Compound & Space group & System & experiment & Functional & Remark & Result \\
\hline
Mn6Fe7 & R-3m & - & - & r2SCAN meta-GGA & - & modulus of elasticity in shear 83 GPa; tensile modulus 202 GPa \\
La3Be2P4N11 & P4bm & - & - & r2SCAN meta-GGA & - & mass per unit volume 4.82 g/cm3; formation energy with respect to competing phases 52 meV per atom; E_coh 5.49 eV atom⁻¹ \\
yttrium platinum borocarbide & I4/mmm & - & - & GGA-PBEsol & - & electron-phonon-coupling-weighted log-average phonon energy 18.5 meV; London penetration depth λ_L in the clean limit 56 nm; intrinsic coherence length ξ_0 19 nm; relative spread of the superconducting gap Δ_k across the Fermi surface 52 %; λ⟨ω²⟩ 1518 meV² \\
NaTiO2 & P63/mmc & - & - & r2SCAN meta-GGA & - & B_0 132 GPa \\
ZrSnSi2Se6 & P312 & start: r²SCAN, carriers: holes & - & G0W0@r²SCAN & - & m_h* (G0W0, lightest direction) 0.68 mₑ; G0W0 hole effective mass along the heaviest direction 1.13 mₑ; assured G0W0 hole DOS effective mass 3.08 mₑ; G0W0 Fermi surface complexity factor for holes 9.7; assured hole Fermi-surface complexity factor N_v*K* at the G₀W₀ level 8.9 \\
CdNiPtO4 & P4_122 & - & - & r²SCAN+U & - & modulus of elasticity in shear 42 GPa; tensile modulus 117 GPa \\
tungsten disilicide & Fddd & - & WSi2 (I4/mmm): shear modulus 204 GPa, Young's modulus 467.9 GPa & r2SCAN meta-GGA & - & modulus of elasticity in shear 193 GPa; tensile modulus 455 GPa \\
Ba5Bi6O18 & P321 & - & - & r2SCAN meta-GGA & - & modulus of elasticity in shear 59 GPa; tensile modulus 152 GPa \\
Nd2AlTiO5N & P2_1/m & gap: G0W0 & - & the Bethe-Salpeter equation (on r²SCAN's bands) & - & BSE binding energy of the lowest singlet exciton 0.560 eV; energy separation from S_1 to the first bright excitonic state 472 meV; E(first non-dark singlet) − E(S_1) 0.000 meV; singlet–triplet exchange splitting of the lowest exciton 122.6 meV \\
RhCuSi & Pnma & spin-orbit: if heavy & - & r2SCAN meta-GGA & - & minimum over directions of the phonon-limited resistivity ρ at room temperature (r2SCAN, with SOC correction if any) 20.23 uOhm cm; ratio of worst-direction to best-direction resistivity in r2SCAN, after any SOC correction 1.43; r2SCAN Ziman electron-phonon resistivity at 77 K, SOC-corrected where applicable 3.81 uOhm cm; temperature coefficient of the phonon-limited resistivity at room temperature (r2SCAN, with any spin-orbit correction) 0.363 % per K; Drude relaxation time at room temperature (r2SCAN, with any spin-orbit correction) 8.7 fs; ħω_p (r2SCAN, incl. any SOC correction) 4.95 eV \\
CaCoO3 & Pnma & - & - & r2SCAN meta-GGA & - & modulus of elasticity in shear 89 GPa; tensile modulus 229 GPa \\
CaMg2P2 & P-3m1 & - & - & r²SCAN+rVV10 & - & mass per unit volume 2.35 g/cm3; formation energy with respect to competing phases -114 meV per atom; E_coh 3.74 eV atom⁻¹ \\
Cr4Ti5GeO18 & P1 & - & - & HSEsol & the magnetic order is undecided & largest site-resolved magnetic moment 2.39 μ_B; saturation magnetization 0.25 T; E(lowest non-FM order) − E(FM) -10 meV per magnetic atom \\
Hg3V2O6 & P-1 & - & - & r2SCAN meta-GGA & - & high-frequency dielectric constant ε_∞ (r2SCAN) 6.90 \\
Li2Zr2Rh2TlSb & I-42d & - & - & r²SCAN+rVV10 & - & formation enthalpy -0.70 eV atom⁻¹ \\
CoRuB2 & Cmcm & - & - & r2SCAN meta-GGA & - & formation enthalpy -0.25 eV atom⁻¹ \\
LaInTe & P4/nmm & - & - & r²SCAN+rVV10 & - & formation enthalpy -1.17 eV atom⁻¹ \\
Zr7B2N6 & P-3m1 & - & - & r2SCAN meta-GGA & - & mass per unit volume 7.03 g/cm3; formation energy with respect to competing phases 25 meV per atom; E_coh 7.15 eV atom⁻¹; density of states at the Fermi energy 0.29 per eV per atom \\
Sr21La6O26 & I4/mmm & - & - & r2SCAN meta-GGA & - & B_0 95 GPa \\
lithium superoxide & Cccm & - & LiO2 (Fm-3m): volume 8.59 Å³/atom (diffraction) & r2SCAN meta-GGA & - & volume 11.6 Å^3/atom \\
ThRu2Os2As10P2 & C2/m & - & - & GGA-PBEsol & - & B_0 153 GPa \\
CuBe2BS4 & I-42m & - & - & r2SCAN meta-GGA & - & formation enthalpy -0.83 eV atom⁻¹ \\
HfIrSn(30-32) surface & P-62m & - & - & r2SCAN meta-GGA & - & γ_surf 1.48 J/m² \\
SnV3O8 & P1 & - & - & r²SCAN+U & - & largest site-resolved magnetic moment 0.85 μ_B; saturation magnetization 0.28 T; E(lowest non-FM order) − E(FM) 5 meV per magnetic atom \\
Mg6Ge2C3 & Immm & - & - & HSE06 hybrid DFT & - & calculated E_g^dir 0.86 eV; mass per unit volume 2.69 g/cm3 \\
ScHfCu4(110) surface & P4/mmm & - & - & GGA-PBEsol & - & electron work function 4.19 eV \\
FeHfTe & F-43m & - & - & HSE06 hybrid DFT & - & calculated E_g^dir 2.36 eV \\
thallium(I) triiodide & P-3c1 & - & - & r²SCAN+rVV10 & - & formation enthalpy -0.37 eV atom⁻¹ \\
Pt5P5HS5Cl2 & Cc & - & - & r2SCAN meta-GGA & - & calculated E_g^dir 2.05 eV \\
CoNi2Be3 & P-3m1 & - & - & r2SCAN meta-GGA & - & r2SCAN electron-phonon resistivity at room temperature in the lowest-resistivity direction 3.79 uOhm cm; ρ_max/ρ_min over crystal directions in r2SCAN 1.82; electrical resistivity due to phonon scattering at 77 K, calculated with Ziman's formula and the r2SCAN functional 0.32 uOhm cm; r2SCAN relative temperature coefficient of the electron-phonon resistivity, d(ln ρ)/dT, at room temperature 0.451 % per K; r2SCAN Drude scattering time τ at room temperature 48.5 fs; plasma energy ħω_p (r2SCAN) 4.76 eV \\
NbMoN & P4/nmm & - & - & r2SCAN meta-GGA & - & net magnetization 0.00 μB per atom \\
scandium monocarbide & P-62m & - & - & r2SCAN meta-GGA & - & B_0 162 GPa \\